Computed values

Calculations on K3LuNb2O8 (P-3m1, #164) with r2SCAN yield a D_calc of 4.201 g/cm^3, an average nearest-neighbour interatomic distance of 2.042 Å, a lattice constant a of 6.045 Å, a c-axis length of 7.570 Å and an average distance from the Nb site to its 4 nearest neighbors of 1.850 Å.
With r2SCAN, we obtain for Ba2Y2LiAg3 (I4mm, #107) a D_calc of 5.612 g/cm^3, an average nearest-neighbour interatomic distance of 3.189 Å, a lattice constant a of 5.418 Å, a c-axis length of 15.79 Å, a mean nearest-neighbour (NN) distance of silver for a coordination number of 5 of 3.096 Å and a mean nearest-neighbour (NN) distance of lithium for a coordination number of 5 of 3.177 Å.
Calculations on ScPt2Si2 (I4/mmm, #139) with r2SCAN yield a D_calc of 10.12 g/cm^3, an average nearest-neighbour interatomic distance of 2.483 Å, a lattice constant a of 4.013 Å, a c-axis length of 10.01 Å and an average distance from the Pt site to its 4 nearest neighbors of 2.435 Å.
Calculations on Ti2Pd2NiCuZn2 (P-4m2, #115) with r2SCAN yield a D_calc of 8.448 g/cm^3, an average nearest-neighbour interatomic distance of 2.602 Å and an average distance from the Pd site to its 8 nearest neighbors of 2.617 Å.
With r2SCAN, we obtain for CoNiCu2 (I-4m2, #119) a D_calc of 9.087 g/cm^3, an average nearest-neighbour interatomic distance of 2.503 Å, a lattice constant a of 3.569 Å, a c-axis length of 7.021 Å and an average distance from the Co site to its 12 nearest neighbors of 2.510 Å.
With r2SCAN, we obtain for Ca2AuZn6 (P-3m1, #164) a D_calc of 6.722 g/cm^3, an average nearest-neighbour interatomic distance of 2.695 Å, a lattice constant a of 5.608 Å, a c-axis length of 6.073 Å and an average distance from the Au site to its 6 nearest neighbors of 2.691 Å.
With r2SCAN, we obtain for SrTi2C2 (I4/mmm) a D_calc of 4.115 g/cm^3, an average nearest-neighbour interatomic distance of 2.367 Å, a lattice constant a of 3.807 Å, a c-axis length of 11.55 Å and an average distance from the Ti site to its 4 nearest neighbors of 2.130 Å.
With r2SCAN, we obtain for Sr2BaPbTe4 (P2/m, #10) a D_calc of 5.524 g/cm^3, an average nearest-neighbour interatomic distance of 3.352 Å, a lattice constant a of 8.273 Å, a lattice parameter b of 4.782 Å, a c-axis length of 8.302 Å and an angle β between the conventional lattice vectors a and c of 109.4 degrees.
Calculations on Nb10CrRe (I4/mmm, #139) with r2SCAN yield a D_calc of 9.412 g/cm^3, an average nearest-neighbour interatomic distance of 2.789 Å, a lattice constant a of 4.569 Å, a c-axis length of 19.73 Å and an average distance from the Cr site to its 8 nearest neighbors of 2.753 Å.
With r2SCAN, we obtain for La2RuGaSb (P4/mmm, #123) a D_calc of 6.720 g/cm^3, an average nearest-neighbour interatomic distance of 2.767 Å, a lattice constant a of 5.420 Å, a c-axis length of 4.798 Å and an average distance from the Ru site to its 2 nearest neighbors of 2.399 Å.
With r2SCAN, we obtain for CaAs3 (C2/m, #12) a D_calc of 4.699 g/cm^3, an average nearest-neighbour interatomic distance of 2.580 Å, a lattice constant a of 9.097 Å, a lattice parameter b of 7.625 Å, a c-axis length of 5.836 Å and an angle β between the conventional lattice vectors a and c of 112.4 degrees. Measurements on CaAs3 (CaP3 type, P-1) find a density of 4.78 g/cm³ (X-ray density, X-ray diffraction).
With r2SCAN, we obtain for Fe2Co3Mn (P4mm, #99) a D_calc of 8.073 g/cm^3, an average nearest-neighbour interatomic distance of 2.484 Å, a lattice constant a of 2.520 Å, a c-axis length of 11.12 Å and an average distance from the Mn site to its 12 nearest neighbors of 2.617 Å.
Calculations on TiMo5AlAg (Pmm2, #25) with PBEsol yield a D_calc of 8.989 g/cm^3, an average nearest-neighbour interatomic distance of 2.502 Å, a lattice constant a of 4.958 Å, a lattice parameter b of 4.983 Å, a c-axis length of 4.954 Å and an average distance from the Al site to its 12 nearest neighbors of 2.761 Å.
With r2SCAN, we obtain for cubic Ba2BiTaO6 (Fm-3m) a D_calc of 7.928 g/cm^3, an average nearest-neighbour interatomic distance of 2.231 Å, a lattice constant a of 8.605 Å and an average distance from the Bi site to its 6 nearest neighbors of 2.317 Å.
With r2SCAN, we obtain for Sr2PdZn (R3m) a D_calc of 4.316 g/cm^3, an average nearest-neighbour interatomic distance of 2.907 Å, a lattice constant a of 4.416 Å, a c-axis length of 23.71 Å and an average distance from the Pd site to its 3 nearest neighbors of 2.550 Å.
With r2SCAN, we obtain for Ag4TeSe (P2_1, #4) a D_calc of 8.120 g/cm^3, an average nearest-neighbour interatomic distance of 2.711 Å, a lattice constant a of 7.184 Å, a lattice parameter b of 4.542 Å, a c-axis length of 7.997 Å and an angle β between the conventional lattice vectors a and c of 90.51 degrees.
With r2SCAN, we obtain for Pt4Pd6LiNi (I4/mmm) a D_calc of 14.31 g/cm^3, an average nearest-neighbour interatomic distance of 2.662 Å, a lattice constant a of 3.902 Å, a c-axis length of 22.62 Å and an average distance from the Ni site to its 12 nearest neighbors of 2.630 Å.
Calculations on Fe6MnPdB4 (Amm2, #38) with r2SCAN yield a D_calc of 7.749 g/cm^3, an average nearest-neighbour interatomic distance of 2.115 Å, a lattice constant a of 4.314 Å, a lattice parameter b of 7.302 Å, a c-axis length of 7.342 Å and a mean nearest-neighbour (NN) distance of manganese for a coordination number of 15 of 2.519 Å.
With PBEsol, we obtain for Hf4CoAl (I422, #97) a D_calc of 12.08 g/cm^3, an average nearest-neighbour interatomic distance of 2.703 Å, a lattice constant a of 6.566 Å, a c-axis length of 5.101 Å and an average distance from the Co site to its 2 nearest neighbors of 2.550 Å.
Calculations on ZnAgCu (I4mm, #107) with r2SCAN yield a D_calc of 9.310 g/cm^3, an average nearest-neighbour interatomic distance of 2.565 Å, a lattice constant a of 3.020 Å, a c-axis length of 9.265 Å and an average distance from the Zn site to its 12 nearest neighbors of 2.739 Å.
Calculations on In5GaAs2Bi4 (C2) with r2SCAN yield a D_calc of 6.681 g/cm^3, an average nearest-neighbour interatomic distance of 2.692 Å, a lattice constant a of 14.49 Å, a lattice parameter b of 6.460 Å, a c-axis length of 9.117 Å and an angle β between the conventional lattice vectors a and c of 108.3 degrees.
With r2SCAN, we obtain for Ta3MoSi2 (Cmmm, #65) a D_calc of 12.16 g/cm^3, an average nearest-neighbour interatomic distance of 2.682 Å, a lattice constant a of 4.334 Å, a lattice parameter b of 12.26 Å, a c-axis length of 3.572 Å and an average distance from the Ta site to its 12 nearest neighbors of 2.837 Å.
Calculations on Y4CS3 (I4/mmm, #139) with r2SCAN yield a D_calc of 4.770 g/cm^3, an average nearest-neighbour interatomic distance of 2.615 Å, a lattice constant a of 5.441 Å, a c-axis length of 10.91 Å and an Y-site bond distance averaged over the first neighbor shell of 2.681 Å.
With r2SCAN, we obtain for TaV3Pt4 (I4/mmm, #139) a D_calc of 15.87 g/cm^3, an average nearest-neighbour interatomic distance of 2.713 Å, a lattice constant a of 5.426 Å, a c-axis length of 7.918 Å, a mean nearest-neighbour (NN) distance of vanadium for a coordination number of 12 of 2.742 Å and a mean nearest-neighbour (NN) distance of tantalum for a coordination number of 12 of 2.742 Å.
Calculations on BaCdTe2 (I-4m2, #119) with PBEsol yield a D_calc of 6.061 g/cm^3, an average nearest-neighbour interatomic distance of 3.015 Å, a lattice constant a of 4.333 Å, a c-axis length of 14.74 Å and an average distance from the Cd site to its 4 nearest neighbors of 2.824 Å.
Calculations on SrCaHf2N4 (P4mm) with HSE06 yield a D_calc of 6.927 g/cm^3, an average nearest-neighbour interatomic distance of 2.135 Å, a lattice constant a of 3.979 Å, a c-axis length of 8.186 Å and an average distance from the Hf site to its 5 nearest neighbors of 2.112 Å.
Calculations on NaRhF6 (R-3, #148) with r2SCAN yield a D_calc of 3.813 g/cm^3, an average nearest-neighbour interatomic distance of 1.967 Å, a lattice constant a of 7.229 Å, a c-axis length of 6.924 Å and an average distance from the Na site to its 12 nearest neighbors of 2.735 Å. Experimentally, NaRhF6 (R-3) has a = 5.24, c = 14.62 Å (powder XRD).
Calculations on Zr2InB2 (Cmmm, #65) with r2SCAN yield a D_calc of 6.899 g/cm^3, an average nearest-neighbour interatomic distance of 2.286 Å, a lattice constant a of 3.139 Å, a lattice parameter b of 14.35 Å, a c-axis length of 3.408 Å and an average distance from the Zr site to its 6 nearest neighbors of 2.512 Å.
With r2SCAN, we obtain for Fe6TlGe (P4/mmm, #123) a D_calc of 9.579 g/cm^3, an average nearest-neighbour interatomic distance of 2.591 Å, a lattice constant a of 3.808 Å, a c-axis length of 7.316 Å and an average distance from the Tl site to its 12 nearest neighbors of 2.715 Å.
Calculations on chromium(III) nitride (P-62m, #189) with r2SCAN yield a D_calc of 6.127 g/cm^3, an average nearest-neighbour interatomic distance of 1.891 Å, a lattice constant a of 4.841 Å, a c-axis length of 2.645 Å and a Cr-site bond distance averaged over the first neighbor shell of 1.976 Å. When CrN (fcc, Fm-3m) is measured, the density is 6.12 g/cm³.
Calculations on Br4I3Cl (Imm2) with rVV10 yield a D_calc of 4.405 g/cm^3, an average nearest-neighbour interatomic distance of 2.689 Å, a lattice constant a of 6.950 Å, a lattice parameter b of 17.37 Å, a c-axis length of 4.595 Å and a mean nearest-neighbour (NN) distance of chlorine for a coordination number of 2 of 2.605 Å.
With PBEsol, we obtain for Sn2Cd3SSe4 (Imm2, #44) a D_calc of 5.192 g/cm^3, an average nearest-neighbour interatomic distance of 2.599 Å, a lattice constant a of 4.134 Å, a lattice parameter b of 25.85 Å and an average distance from the Sn site to its 4 nearest neighbors of 2.972 Å.